Calculated properties

r²SCAN gives PdY2As2 (space group #186) a lattice constant a of 4.255 Å and a lattice constant c of 14.05 Å.
r²SCAN predicts that Ni substituting for Co (8-fold site) in FeCo4Ga3 (space group R-3m) (1 in 16) has a density of states within about 0.4 eV of the Fermi level of 0.516 states/eV per atom, a spin polarisation near the Fermi level of -12.89 %, a net spin moment of the cell of 25.37 μB and a largest spin moment on one atom of 3.027 μB.
WC gives a (100)-oriented AlCu2Ni surface (space group #119) (9.1 Å slab) (remark: doubtful: it includes the strain energy of another functional's geometry) a surface energy of 1.9 J/m².
optB88-vdW gives the (10-10) surface of K5LiSb2 (space group R-3m) (5.1 Å film) an ionization energy of 1.3 eV.
GW (G₀W₀@PBE) gives a neutral Ga-on-Cu antisite (site 2 of 2) in Cu2GaAlO4 (space group Pmma) (32-atom cell) a theoretical widest gap near the Fermi level of 0.887 eV and a theoretical gap between filled and empty levels of 0.887 eV. Experiment gives undoped CuAl0.5Ga0.5O2 (alloy, R-3m) a band gap of 2.84 eV (optical absorption).
mBEEF gives TiRu4Si2Ge (space group Pmmm) a volume of 13 Å³ per atom.
rVV10 predicts that Rh substituting for Mo (Rh_Mo) in rhombohedral molybdenum disulfide (Rh doping level: 7.69%) has a net spin moment of the cell of 3 μB and a largest spin moment on one atom of 0.607 μB.
HSE predicts that a (100)-oriented ordered Ga0.4Al0.6P surface (space group #5) (12.9 Å slab) has a theoretical band gap of 1.1 eV.
r²SCAN gives the neutral C interstitial (C_i) in Ni3Cu2Ge2 (space group #166) (28-atom cell, chemical potentials of the pure elements) a formation energy of 2.8 eV.
r²SCAN gives a (110)-oriented PtRu surface (space group #123) (9.5 Å slab) a mean distance to the nearest neighbour of 2.646 Å, a distance between the film's outermost nuclei of 7.609 Å and a shortest distance between two atoms of 2.588 Å.
MACE-MPA-0 (machine-learned potential) gives Ga6PAs2Sb3 (space group #8) an elastic Debye temperature of 265.8 K.
vdW-DF3-opt1 predicts that GaAlSr2Ba4O2 (space group #139) has an elastic Debye temperature of 233.0 K.
r²SCAN gives a neutral missing Te atom (V_Te) (site 2 of 4) in Hg3Cd3S2Te4 (space group #6) (24-atom cell, chemical potentials of the pure elements) a formation energy of 1.6 eV.
GGA-PBEsol predicts that InSc2S (space group #166) has a formation energy of -1.3 eV per atom.
rVV10 gives a nanosheet of SnTiHfS6 (space group #8) (3-layer stack) (remark: doubtful) an ionization energy of 6.6 eV.
HSE gives CuAg4 (space group #139) a density of states within about 0.4 eV of the Fermi level of 0.227 states/eV per atom.
r²SCAN predicts that Fe2La3N3P2 (space group #139) has a density of states within about 0.2 eV of the Fermi level of 0.390 states/eV per atom.
r²SCAN gives MgCd3O4 (space group Cmmm) a theoretical band gap of 0.5 eV.
PBEsol+D3(BJ) predicts that a (010)-oriented ordered GaP0.5Sb0.5 surface (space group #8) (6.1 Å slab) has an ionization energy of 5.0 eV.
vdW-DF2 predicts that NiSn4Sb5 (space group Fmmm) has a theoretical band gap of 0.0 eV.
HSE predicts that Ti substituting for Sc in Sc2Zr3N4 (space group P-3m1) (1 in 8) has a density of states within about 0.4 eV of the Fermi level of 0.275 states/eV per atom, a spin polarisation near the Fermi level of -2.41 % and a largest spin moment on one atom of 0.045 μB.
r²SCAN predicts that a neutral missing Zn atom (V_Zn) in Zn2Ca2SrSi2 (space group #166) (28-atom cell, chemical potentials of the pure elements) has a formation energy of 1.6 eV.
HSE03 predicts that the (001) surface of Cr2TeO6 (space group P42/mnm) (18.3 Å film) (remark: doubtful: the cell's symmetry or starting geometry may have kept it from a lower structure) has a theoretical band gap of 2.4 eV.
rigid-ion Morse (force field) predicts that a (100)-oriented TiZr2GeO8 surface (space group #44) (9.9 Å slab) has a surface energy of 1.8 J/m².